Benchmark for Rb2Mo(IO3)6 (R-3)

Volume: calculated: r²SCAN 16.29 Å³/atom | measured: 15.86 Å³/atom (diffraction)